Simulation summary

compound & symmetry & system & functional & remark & result & measured \\
\hline
Ni1 Rh3 & Pm-3m & Ag dopant on a Ni site (AgNi), 1 in 8 & HSE06 & - & mean density of states in a window of roughly ±0.4 eV centred on E_F 0.688 states/eV per atom; spin polarisation near the Fermi level -21.52 %; largest single-site spin moment (m_max) 1.217 Bohr magnetons & - \\
S2 Se2 Sn1 Ta1 & P-3m1 & - & optB88-vdW & - & mean density of states in a window of roughly ±0.4 eV centred on E_F 0.309 states/eV per atom & - \\
AgCu6In & P-6m2 & Pd substituting for Cu (site 1 of 2), 1 in 18 & HSE06 & - & mean density of states in a window of roughly ±0.4 eV centred on E_F 0.214 states/eV per atom & - \\
Ag15 In4 Sb1 & P4/mmm & neutral vacant In site (VIn) (site 2 of 2), 40-atom cell & WC & - & mean density of states in a window of roughly ±0.4 eV centred on E_F 0.297 states/eV per atom & - \\
Ca1 Ga3 Zn1 & I-4m2 & neutral Ca antisite on the Zn site (CaZn), 25-atom cell & PBEsol & - & mean density of states in a window of roughly ±0.4 eV centred on E_F 0.255 states/eV per atom & - \\
Nb1 V4 Zr1 & F-43m & Mn dopant on a vanadium site (Mn_{V}), 1 in 16 & PBEsol & - & mean density of states in a window of roughly ±0.4 eV centred on E_F 1.376 states/eV per atom & - \\
infinite-layer SrCuO2 & P4/mmm & Sn substituting for Cu, 1 in 8 & r2SCAN & - & mean density of states in a window of roughly ±0.4 eV centred on E_F 0.121 states/eV per atom & - \\
Ag1 Al6 Ca1 & P4/mmm & - & r²SCAN+SOC & - & mean density of states in a window of roughly ±0.4 eV centred on E_F 0.227 states/eV per atom & - \\
NbRh2Zn & I4/mmm & - & PBEsol & - & mean density of states in a window of roughly ±0.4 eV centred on E_F 0.389 states/eV per atom & - \\
Al1 Cu2 Ta1 & P4/mmm & neutral Al antisite on the Cu site (AlCu), 32-atom cell & r²SCAN+SOC & - & mean density of states in a window of roughly ±0.4 eV centred on E_F 0.418 states/eV per atom & - \\
Zr2Ni2GeSb & Fdd2 & - & AM05 & - & mean density of states in a window of roughly ±0.4 eV centred on E_F 0.410 states/eV per atom & - \\
Cr1 Mo1 Ta4 & P4/mmm & - & r²SCAN+rVV10 & - & mean density of states in a window of roughly ±0.4 eV centred on E_F 0.984 states/eV per atom & - \\
Ni4 Pd1 Ti1 & F-43m & neutral Pd antisite on the Ti site (PdTi), 24-atom cell & LDA & - & mean density of states in a window of roughly ±0.4 eV centred on E_F 1.228 states/eV per atom & - \\
B1 Pt2 Rh4 Sc2 & I4/mmm & C dopant on a B site (CB), 1 in 4 & r2SCAN & - & mean density of states in a window of roughly ±0.4 eV centred on E_F 0.610 states/eV per atom & - \\
As2 P1 Sc4 Se1 & P2/m & - & LDA & - & mean density of states in a window of roughly ±0.4 eV centred on E_F 0.294 states/eV per atom & - \\
Ba2 Bi1 O6 Sn1 & Fm-3m & Zr dopant on a Sn site (ZrSn), 1 in 4 & r²SCAN+SOC & - & mean density of states in a window of roughly ±0.4 eV centred on E_F 0.147 states/eV per atom & - \\
Ag1 Ti2 & I4/mmm & Cu dopant on a Ti site (CuTi), 1 in 18 & r2SCAN & - & mean density of states in a window of roughly ±0.4 eV centred on E_F 0.726 states/eV per atom & - \\
In1 Nb1 & I4/mmm & neutral N at an interstitial site (N_{i}), 24-atom cell & r2SCAN & - & mean density of states in a window of roughly ±0.4 eV centred on E_F 0.534 states/eV per atom & - \\
L10 CoPt & P4/mmm & - & HSE03 & doubtful: it relaxed to a cell whose proportions differ from the given one's by over 8% & mean density of states in a window of roughly ±0.4 eV centred on E_F 0.398 states/eV per atom; spin polarisation near the Fermi level -41.69 %; largest single-site spin moment (m_max) 2.458 Bohr magnetons & ordered moment = 1.7 μB (for Co, on a powder) \\
Ag1 Ga4 Ir3 La2 & P-4m2 & - & SOGGA & - & mean density of states in a window of roughly ±0.4 eV centred on E_F 0.701 states/eV per atom & - \\
CuAu-type NiPt & - & Li dopant on a Pt site (LiPt), 1 in 16 & r2SCAN & - & mean density of states in a window of roughly ±0.4 eV centred on E_F 0.935 states/eV per atom; spin polarisation near the Fermi level -56.07 %; total spin moment m_s of the cell 19.79 Bohr magnetons; largest single-site spin moment (m_max) 0.972 Bohr magnetons & - \\
B1 Ni2 & I4/mcm & Ag dopant on a Ni site (AgNi), 1 in 16 & optPBE-vdW & - & mean density of states in a window of roughly ±0.4 eV centred on E_F 0.643 states/eV per atom & - \\
Ir1 La2 O5 & I-4 & N dopant on an O site (NO) (next to 1 Ir), 1 in 20 & r²SCAN+D3(BJ) & - & mean density of states in a window of roughly ±0.4 eV centred on E_F 0.203 states/eV per atom; spin polarisation near the Fermi level -1.74 %; total spin moment m_s of the cell 1 Bohr magnetons; largest single-site spin moment (m_max) 1.162 Bohr magnetons & - \\
Ir1 Si1 Ta1 & P21/m & Bi dopant on a Si site (BiSi) (next to 5 Ir and 4 Ta), 1 in 12 & PBEsol & - & mean density of states in a window of roughly ±0.4 eV centred on E_F 0.405 states/eV per atom & - \\